Simulation summary

Task: estimate the revTPSS result for tantalum metal (No. 227).
Answer: electronic density of states near the Fermi level (within about 0.2 eV) 1.054 states/eV per atom

Task: estimate the MACE-MPA-0 (machine-learned potential) result for V2NiMnO7 (No. 5) (uniaxial strain ∥ [001]: -1.5%) (remark: not the ground state).
Answer: cell volume per atom 12.8 Å^3/atom

Q: What does DFT-PBEsol give for MoSi2C3 (Cmc21)?
A: The cell volume per atom is 11.1 Å^3/atom.

Q: What does HSEsol give for a two-dimensional crystal of GaB3N2P2 (-2% in-plane uniaxial strain perpendicular to the shortest lattice vector) (remark: doubtful: the cell may not be fully relaxed)?
A: The computed band-gap energy is 2.55 eV.

In experiments on LiGaSe2 (Pna21), the band gap is 3.57 eV.
Task: estimate the TASK result for LiGaSe2 (P-4m2).
Answer: computed lowest direct bandgap 2.606 eV

Q: What does DFT-HSE06 give for TiLi4S4 (No. 121)?
A: The cell volume per atom is 20.5 Å^3/atom.

Q: What does DFT-PBEsol give for GaNbF3 (No. 221) (remark: doubtful: a missing or small moment may come from starting with too little spin, or none)?
A: The formation energy from the elements is -1.60 eV/atom.

Task: estimate the DFT-r2SCAN result for Mn2SbN (P-6m2) (remark: not the ground state).
Answer: cell volume per atom 15.0 Å^3/atom

Task: estimate the HISS result for Al2RuCo3 (No. 8) (remark: doubtful: the cell isn't fully relaxed).
Answer: electronic density of states near the Fermi level (within about 0.2 eV) 0.185 states/eV per atom, spin polarization around the Fermi energy 49.52 % and largest on-site spin moment 1.988 μ_B

Task: estimate the SOGGA result for Ti4IrNi3 (R-3m) (+0.8% biaxial strain in the (0001) plane).
Answer: computed band-gap energy 0.00 eV

Measurements on C6H6S6 (P21/c) find a volume of 14.51 Å³/atom (293 K, diffraction).
Q: What does r²SCAN+D3(BJ) give for C6H6S6 (No. 14)?
A: The cell volume per atom is 13.3 Å^3/atom.

Q: What does PET-MAD-S 1.6 (machine-learned potential) give for AlB2-type TaB2 (P6/mmm) (+1.2% uniaxial strain along [11-20]) (remark: without LO-TO splitting)?
A: The highest phonon wavenumber at q = 0 (without LO–TO splitting) is 832 1/cm.

Q: What does DFT-PBEsol give for Cr4NbTa11 (No. 221) (uniaxial strain ∥ [111]: +1%)?
A: The cell volume per atom is 16.1 Å^3/atom.

Q: What does rev-vdW-DF2 give for Sn2NbSe4Te2 (No. 156)?
A: The density is 6.368 g/cm³, the mean NN distance is 2.815 angstrom, the length of lattice vector a is 3.819 angstrom, the unit-cell parameter c is 18.61 angstrom and the ⟨dNN⟩ (Sn site, 6-fold coordination) is 2.824 angstrom.

Task: estimate the PET-OMat-S (machine-learned potential) result for Ga3PdNi2Mg3 (No. 174) (uniaxial strain ∥ [11-20]: +2%).
Answer: cell volume per atom 15.6 Å^3/atom

Q: What does SCAN give for AlGa5P2As4 (No. 25) (under +5.4% shear between [010] and [001])?
A: The computed band-gap energy is 1.05 eV.